Calculated properties

Within PET-MAD-S 1.6 (machine-learned potential), NaCl-type tin monosulfide is found to have a mean atomic volume of 25 Å³/atom. As measured, it has a volume of 24.39 Å³/atom (diffraction).
Within GFN1-xTB (tight binding), B<sub>3</sub>N<sub>2</sub>As (P3m1) is found to have a mean atomic volume of 8 Å³/atom.
Within DFT (PBEsol), TiSiC2 (P3m1) (-1% biaxial strain in the (0001) plane) (remark: doubtful) is found to have an ε<sub>s</sub> of 20.
Within optB88-vdW, Sn<sub>4</sub>GeSe<sub>10</sub> (P-3m1) is found to have an enthalpy of formation of -0.3 eV/atom.
Pb<sub>4</sub>SSe<sub>2</sub>Te (R3m) (+1% biaxial strain in the (0001) plane) was studied in DFT (LDA), where its reciprocal of the direction-averaged inverse hole effective mass equals 0.121 m_0.
Within PET-OMat-S (machine-learned potential), SnSi3CGe3 (Cm) (+1.5% biaxial strain in the (100) plane, other dimensions held) is found to have an energy relative to the unstrained structure of 5.492 meV per atom and an average in-plane normal stress (+ tensile, − compressive) of 2.808 GPa.
In<sub>3</sub>O<sub>4</sub> (Fd-3m) was studied in MACE-MPA-0 (machine-learned potential) (remark: without LO-TO splitting), where its highest phonon wavenumber at q = 0 (without LO–TO splitting) equals 440 1/cm.
Within DFT (PBE), calcium sulfate (F-43m) (remark: doubtful) is found to have a reciprocal of the direction-averaged inverse hole effective mass of 3.949 m_0.
Within DFT (PBE), Re<sub>3</sub>B (Cmcm) (-1% uniaxial strain along [100]) is found to have an a of 2.873 Å, a lattice constant b of 9.427 Å, a cell length c of 7.370 Å, a density of 18.95 g/cm³, a mean nearest-neighbour (NN) spacing of 2.228 Å and a shortest center-to-vertex distance in the B coordination polyhedron of 2.214 Å. Experimentally, Re3B (Cmcm) has a = 2.89, b = 9.313, c = 7.258 Å (diffraction, on the paper's own axes). Experimentally, unstrained Re3B (Cmcm) has a density of 19.4 g/cm³.
Within HSE06@PBE, a sheet of WS2 is found to have a CBM depth below vacuum of 3.6 eV.
Within PET-OMat-S (machine-learned potential), iridium triantimonide (Im-3) is found to have a Voigt–Reuss–Hill shear modulus of 54.46 GPa, an aggregate Young's modulus Y (VRH) of 137.9 GPa, a C<sub>11</sub> of 190.4 GPa, a C<sub>12</sub> of 52.19 GPa, a C<sub>44</sub> of 46.41 GPa and a ν<sub>H</sub> of 0.266.
K<sub>5</sub>AgTe<sub>3</sub> (P-62m) was studied in DFT (r2SCAN) (remark: without LO-TO splitting), where its highest phonon wavenumber at q = 0 (without LO–TO splitting) equals 142 1/cm.
Within DFT (PBE), GeSi<sub>9</sub> (I-4m2) (remark: without LO-TO splitting) is found to have a highest phonon wavenumber at q = 0 (without LO–TO splitting) of 495 1/cm.
dyscrasite (Ag<sub>3</sub>Sb) (Pmm2) (+2% uniaxial strain along [001]) was studied in PBEsol+SOC, where its DOS within ~0.2 eV of E<sub>F</sub> equals 0.295 states/eV per atom and its Fermi-surface average of v<sub>F</sub> equals 8.882 10⁵ m/s.
Within vdW-DF-cx, MgCo<sub>6</sub>Ge<sub>6</sub> (P6/mmm) is found to have a DOS within ~0.4 eV of E<sub>F</sub> of 0.561 states/eV per atom.
BaBr2 (Fm-3m) (on the lattice of BaCl2) was studied in DFT (PBE), where its incompressibility equals 47 GPa. In the lab, unstrained BaBr2 (Pnma) shows a bulk modulus of 38.6 GPa.
Hf<sub>3</sub>SnO<sub>8</sub> (P-4m2) was studied in DFT (PBEsol), where its enthalpy of formation equals -3.1 eV/atom.
Within DFT (PBE), WTa3O8 (Pmmm) (+0.8% uniaxial strain along [100]) is found to have a distance from Ta to its farthest first-shell neighbor of 2.082 Å and a mean strain normal to the load axis of -0.227 %.
GeZn<sub>2</sub>PSb (P4mm) (at 3 GPa) was studied in DFT (PBE), where its volume change equals -5.596 %.
wurtzite zinc oxide was studied in CHGNet 0.3.0 (machine-learned potential), where its lowest optical-branch frequency at the BZ center (negative for an imaginary mode) equals 90.70 1/cm.
Within PET-MAD-S 1.6 (machine-learned potential), Si<sub>4</sub>Ge<sub>3</sub>C (P-43m) is found to have an incompressibility of 102 GPa.
Within DFT (r2SCAN), Cu<sub>3</sub>SbSe<sub>4</sub> (I-42m) is found to have a mean atomic volume of 23 Å³/atom. Measurements on Cu3SbSe4 (I-42m) find a volume of 22.59 Å³/atom (diffraction).
Within HSEsol, La<sub>2</sub>MoN<sub>2</sub>O<sub>2</sub> (P-6m2) (at 2.5 GPa) is found to have a calculated E<sub>g</sub> of 0.0 eV.
Within revPBE+D3(BJ), strontium selenate (F-43m) is found to have a calculated minimum direct band gap of 3.039 eV.